DFT results

Q: What does r2SCAN give for C15 Zn2Hf in Fd-3m?
A: The cell volume per atom is 16.1 Å³/atom.
Experiment gives Zn2Hf (Fd-3m) a volume of 16.34 Å³/atom (diffraction).

Task: estimate the PBE0 result for Ga2SiO5 in P-1.
Answer: cell volume per atom 10.1 Å³/atom

Q: What does r2SCAN give for Sr2Pb3 in P4/mbm?
A: The cell volume per atom is 34.9 Å³/atom.
Measurements on Sr2Pb3 (P4/mbm) find a volume of 34.18 Å³/atom (293 K, diffraction).

Task: estimate the r2SCAN result for Be4IBrF6 in Cm.
Answer: cell volume per atom 18.2 Å³/atom

Q: What does r2SCAN+rVV10 give for BePO2N in Cc?
A: The cell volume per atom is 10.1 Å³/atom.

Q: What does r2SCAN+rVV10 give for Ir3Pa3Sb4 in I-43d?
A: The cell volume per atom is 22.2 Å³/atom.

Task: estimate the HSE06 result for ordered In0.5Al0.5O in I-42d.
Answer: cell volume per atom 15.0 Å³/atom

Task: estimate the r2SCAN+rVV10 result for SnCl2·H2O in P2_12_12_1.
Answer: cell volume per atom 17.5 Å³/atom

Task: estimate the r2SCAN result for Ni6SiSb in P4/mmm.
Answer: cell volume per atom 11.5 Å³/atom

Task: estimate the r2SCAN+rVV10 result for SnPtS in P2_13.
Answer: cell volume per atom 19.3 Å³/atom

Q: What does r2SCAN give for CoRh2Zn in I-4m2?
A: The cell volume per atom is 13.2 Å³/atom.

Q: What does HSE06 give for SrH2 in P6_3/mmc?
A: The cell volume per atom is 13.8 Å³/atom.
As measured, SrH2 (Pnma) has a volume of 14.93 Å³/atom (293 K, diffraction).

Task: estimate the r2SCAN+rVV10 result for PbSr2O3 in C2.
Answer: cell volume per atom 17.4 Å³/atom

Q: What does r2SCAN give for ReBa3N4F in I4/mcm?
A: The cell volume per atom is 18.2 Å³/atom.

Task: estimate the r2SCAN result for RuPo2 in Pa-3.
Answer: cell volume per atom 25.0 Å³/atom

Task: estimate the r2SCAN result for Sr7H12Br2 in P-6.
Answer: cell volume per atom 16.7 Å³/atom

Task: estimate the PBE result for ThCeSi4 in P6/mmm.
Answer: cell volume per atom 20.1 Å³/atom

Task: estimate the r2SCAN result for Zn3Ni2Ca in P6/mmm.
Answer: cell volume per atom 15.4 Å³/atom

Task: estimate the r2SCAN+rVV10 result for KMo3Se3 in P63/m.
Answer: cell volume per atom 22.6 Å³/atom

Task: estimate the PBEsol result for BiAl2Zn3Ba5 in P-6m2.
Answer: cell volume per atom 30.7 Å³/atom

Q: What does r2SCAN give for NiCo2GdB2 in Cmmm?
A: The cell volume per atom is 10.9 Å³/atom.

Task: estimate the r2SCAN result for Th3SiP8O28 in P1.
Answer: cell volume per atom 14.4 Å³/atom

Task: estimate the HSE06 result for PtYP in P-6m2.
Answer: cell volume per atom 18.8 Å³/atom

Task: estimate the LDA result for YSbTe4 in P4/nmm.
Answer: cell volume per atom 28.1 Å³/atom